With LDA+U, we obtain for F<sub>4</sub>FeLi in Cmmm, no. 65 a largest local spin magnetic moment μ<sub>spin</sub> of 4.225 Bohr magnetons.
Calculations on FeInLa<sub>2</sub>O<sub>6</sub> in R-3, no. 148 with optB86b-vdW (remark: not the ground state) yield a largest local spin magnetic moment μ<sub>spin</sub> of 3.962 Bohr magnetons.
With DFT (PBEsol), we obtain for NiO<sub>3</sub>Si in R-3, no. 148 (uniaxial [0001] strain of -2.25%) a largest local spin magnetic moment μ<sub>spin</sub> of 1.570 Bohr magnetons, an E(ε) − E(0) of 4.223 meV/atom and a σ (uniaxial, tension positive) of -6.894 GPa.
With r2SCAN+rVV10, we obtain for F<sub>2</sub>Fe<sub>2</sub>OPb<sub>2</sub>S<sub>2</sub> in I4/mmm, no. 139 (-2% (001) biaxial strain) a largest local spin magnetic moment μ<sub>spin</sub> of 3.377 Bohr magnetons.
With DFT-LDA, we obtain for CaF<sub>6</sub>Mn in R-3, no. 148 (uniaxial [0001] strain of -3%) a largest local spin magnetic moment μ<sub>spin</sub> of 2.786 Bohr magnetons.
With PBEsol+SOC, we obtain for AlAs<sub>4</sub>GaInV in Pm, no. 6 (uniaxial [100] strain of +2.4%) a largest local spin magnetic moment μ<sub>spin</sub> of 1.881 Bohr magnetons and a largest orbital moment magnitude on any atom of 0.038 Bohr magnetons.
Calculations on AuCoNa<sub>2</sub>O<sub>4</sub> in Cm, no. 8 (+1.5% (100) biaxial strain) with OFR2 yield a largest local spin magnetic moment μ<sub>spin</sub> of 1.564 Bohr magnetons.
Calculations on Cr2Se3S in Cm with HSE06 hybrid DFT (remark: doubtful) yield a largest local spin magnetic moment μ<sub>spin</sub> of 2.671 Bohr magnetons.
With PBEsol+SOC, we obtain for CaCuF<sub>6</sub> in R-3, no. 148 (-1.6% (0001) biaxial strain) a largest local spin magnetic moment μ<sub>spin</sub> of 0.490 Bohr magnetons and a largest orbital moment magnitude on any atom of 0.033 Bohr magnetons.
Calculations on Fe2As2O7 in C2/m with HSE06 hybrid DFT (remark: doubtful: it relaxed to a cell whose proportions differ from the given one's by over 8%) yield a largest local spin magnetic moment μ<sub>spin</sub> of 3.631 Bohr magnetons.
With HSE06 hybrid DFT, we obtain for Bi<sub>2</sub>CeLi<sub>3</sub> in P-3m1, no. 164 (+1.5% (10-10) biaxial strain, out-of-plane dimension fixed) a largest local spin magnetic moment μ<sub>spin</sub> of 0.995 Bohr magnetons, an E(ε) − E(0) of 1.933 meV/atom and a ⟨σ<sub>∥</sub>⟩ (tension positive) of 1.275 GPa.
Calculations on BaCuFeO<sub>5</sub>Y in P4mm, no. 99 (uniaxial [001] strain of +2%) with HSE06 hybrid DFT (remark: not the ground state) yield a largest local spin magnetic moment μ<sub>spin</sub> of 3.980 Bohr magnetons.
With TASK, we obtain for GdTaO4 in P2/c (-2% biaxial strain in the (001) plane) a largest local spin magnetic moment μ<sub>spin</sub> of 6.745 Bohr magnetons.
With mTASK, we obtain for Gd<sub>2</sub>O<sub>7</sub>Si<sub>2</sub> in C2/m, no. 12 (+1.5% (100) biaxial strain) a largest local spin magnetic moment μ<sub>spin</sub> of 6.778 Bohr magnetons.
Calculations on MoO2 in Fm-3m with optB88-vdW yield a largest local spin magnetic moment μ<sub>spin</sub> of 1.851 Bohr magnetons.
Calculations on CuO<sub>6</sub>V<sub>2</sub> in P-1, no. 2 (uniaxial [001] strain of -0.5%) with SCAN+rVV10 yield a largest local spin magnetic moment μ<sub>spin</sub> of 0.682 Bohr magnetons. Experimentally, unstrained CuO6V2 (triclinic, P-1) has an ordered moment of 0.72 μB (for Cu, 0 K, powder neutron diffraction with NMR extrapolation).
With PBEsol+SOC, we obtain for ErWO4 in Cmmm, no. 65 (remark: doubtful) a largest local spin magnetic moment μ<sub>spin</sub> of 2.492 Bohr magnetons and a largest orbital moment magnitude on any atom of 3.039 Bohr magnetons.
Calculations on Cl<sub>4</sub>MnRb<sub>2</sub> in I4/mmm, no. 139 with DFT-LDA yield a largest local spin magnetic moment μ<sub>spin</sub> of 4.212 Bohr magnetons. When Cl4MnRb2 (I4/mmm) is measured, the ordered moment is 4.4 μB (tetragonal, for Mn, 4.2 K).
With r2SCAN-L, we obtain for B<sub>2</sub>BiFeO<sub>6</sub> in R-3, no. 148 (lattice fixed to that of YFeB<sub>2</sub>O<sub>6</sub>) a largest local spin magnetic moment μ<sub>spin</sub> of 4.042 Bohr magnetons.
With r2SCAN+rVV10, we obtain for Ba<sub>2</sub>MnO<sub>6</sub>Ti in Fm-3m, no. 225 (remark: not the ground state) a largest local spin magnetic moment μ<sub>spin</sub> of 2.601 Bohr magnetons.
With mTASK, we obtain for F<sub>6</sub>GaInMn in P312, no. 149 a largest local spin magnetic moment μ<sub>spin</sub> of 4.743 Bohr magnetons.
Calculations on ErFO in P4/nmm, no. 129 with HSE06 hybrid DFT yield a largest local spin magnetic moment μ<sub>spin</sub> of 2.970 Bohr magnetons.
Calculations on BeHgMnSe3 in Imm2 with r2SCAN+rVV10 (remark: not the ground state) yield a largest local spin magnetic moment μ<sub>spin</sub> of 4.408 Bohr magnetons.
Calculations on Fe<sub>2</sub>I<sub>6</sub>Pb in C2/m, no. 12 with r2SCAN meta-GGA yield a largest local spin magnetic moment μ<sub>spin</sub> of 3.574 Bohr magnetons.
With r2SCAN meta-GGA, we obtain for CoFe<sub>5</sub>Te<sub>6</sub> in R-3, no. 148 a largest local spin magnetic moment μ<sub>spin</sub> of 3.036 Bohr magnetons and a formation energy referenced to the P63/mmc phases of CoTe and FeTe of -20.81 meV/atom.
Calculations on Ruddlesden-Popper MnO<sub>4</sub>Sr<sub>2</sub> with r2SCAN meta-GGA (remark: not the ground state) yield a largest local spin magnetic moment μ<sub>spin</sub> of 2.565 Bohr magnetons. Experiment gives it an ordered moment of 2.42 μB (K2NiF4 type, for Mn, along c, neutron diffraction).
Calculations on Ba<sub>2</sub>LaO<sub>6</sub>Ru in R-3, no. 148 (uniaxial [11-20] strain of -2%) with r2SCAN meta-GGA (remark: not the ground state) yield a largest local spin magnetic moment μ<sub>spin</sub> of 1.815 Bohr magnetons, an E(ε) − E(0) of 0.475 meV/atom and a σ (uniaxial, tension positive) of -1.126 GPa. Experiment gives unstrained Ba2LaO6Ru (P-1) an ordered moment of 1.96 μB (powder, for Ru, neutron diffraction).
Calculations on Ni<sub>2</sub>O<sub>7</sub>PbSn<sub>2</sub> in I4/mmm, no. 139 (lattice fixed to that of BaNi<sub>2</sub>Sn<sub>2</sub>O<sub>7</sub>) with PBEsol+U yield a largest local spin magnetic moment μ<sub>spin</sub> of 1.807 Bohr magnetons.
With HSE06 hybrid DFT, we obtain for Cl<sub>6</sub>Cs<sub>2</sub>Pu in P-3m1, no. 164 (+1.6% (11-20) biaxial strain) a largest local spin magnetic moment μ<sub>spin</sub> of 4.245 Bohr magnetons.
Calculations on BaMn2Bi2 in I4/mmm with r2SCAN meta-GGA yield a largest local spin magnetic moment μ<sub>spin</sub> of 4.382 Bohr magnetons. In experiments on it, the ordered moment is 3.83 μB (ThCr2Si2-type, single crystal, for Mn, 4 K, single-crystal neutron diffraction).
Calculations on Rb4RuO4 in C2/m with HSE06 hybrid DFT yield a largest local spin magnetic moment μ<sub>spin</sub> of 1.144 Bohr magnetons.
Calculations on Ag<sub>2</sub>CrInO<sub>4</sub> in C2/m, no. 12 with PBEsol+U (remark: not the ground state) yield a largest local spin magnetic moment μ<sub>spin</sub> of 2.944 Bohr magnetons.